{"compound": "GaBN2", "space_group": "P-4m2", "method": "AM05", "transverse speed of sound in a polycrystal [km/s]": 5.813, "elastic Debye temperature [K]": 940.7}
{"compound": "GaAlSb2", "space_group": "P-4m2", "method": "WC", "transverse speed of sound in a polycrystal [km/s]": 2.478, "elastic Debye temperature [K]": 267.5}
{"compound": "SnSiGe2O8", "space_group": "C2/m", "system": "C2/m configuration, 33% heteroatomic pairs", "method": "MACE-MPA-0 (machine-learned potential)", "transverse speed of sound in a polycrystal [km/s]": 4.615, "elastic Debye temperature [K]": 708.0}
{"compound": "Pb2SSe", "space_group": "P4/mmm", "method": "r²SCAN", "transverse speed of sound in a polycrystal [km/s]": 1.990, "elastic Debye temperature [K]": 216.6}
{"compound": "δ′-NbN", "space_group": "P6_3/mmc", "system": "starting model isostructural with NiAs", "method": "PBEsol", "transverse speed of sound in a polycrystal [km/s]": 4.830, "elastic Debye temperature [K]": 726.7, "experiment": "NbN (hexagonal epsilon-NbN, P63/mmc): transverse speed of sound 4.91 km/s (ceramic, 300 K, ultrasonic interferometry), Debye temperature 738 K (ceramic, 300 K, from elastic constants, ultrasonic interferometry)"}
{"compound": "CrMoN2", "space_group": "P-3m1", "system": "P-3m1 order with 12% unlike pairs", "method": "MACE-MPA-0 (machine-learned potential)", "transverse speed of sound in a polycrystal [km/s]": 4.620, "elastic Debye temperature [K]": 731.5}
{"compound": "ScNb2VB4", "space_group": "P1", "system": "P1 configuration, 59% heteroatomic pairs", "method": "SevenNet-0 (machine-learned potential)", "transverse speed of sound in a polycrystal [km/s]": 3.637, "elastic Debye temperature [K]": 541.1}
{"compound": "cuprite Cu2O", "method": "PBEsol", "remark": "doubtful", "transverse speed of sound in a polycrystal [km/s]": 0.922, "elastic Debye temperature [K]": 135.2, "experiment": "Debye temperature 188 K"}
{"compound": "cubic InN", "method": "GFN1-xTB (tight binding)", "transverse speed of sound in a polycrystal [km/s]": 2.229, "elastic Debye temperature [K]": 287.0, "experiment": "InN (P63mc): Debye temperature 660 K (calorimetric, fit over narrow temperature range, heat capacity Debye fit)"}
{"compound": "cubic BaSnO3", "space_group": "Pm-3m", "method": "r²SCAN", "transverse speed of sound in a polycrystal [km/s]": 3.787, "elastic Debye temperature [K]": 516.5, "experiment": "transverse speed of sound 3814 m/s (cubic, ceramic, ultrasonic pulse-echo), Debye temperature 522 K (cubic, ceramic, from elastic constants, about 95% dense, ultrasonic pulse-echo)"}
{"compound": "Ge", "space_group": "P4_32_12", "method": "Tersoff (force field)", "transverse speed of sound in a polycrystal [km/s]": 1.995, "elastic Debye temperature [K]": 235.5, "experiment": "Ge (Fd-3m): transverse speed of sound 3.1 km/s (293 K); Ge (phase not stated): Debye temperature 374 K (low-temperature value)"}
{"compound": "CuBeN", "space_group": "P2_1/c", "method": "PBEsol", "transverse speed of sound in a polycrystal [km/s]": 3.087, "elastic Debye temperature [K]": 481.2}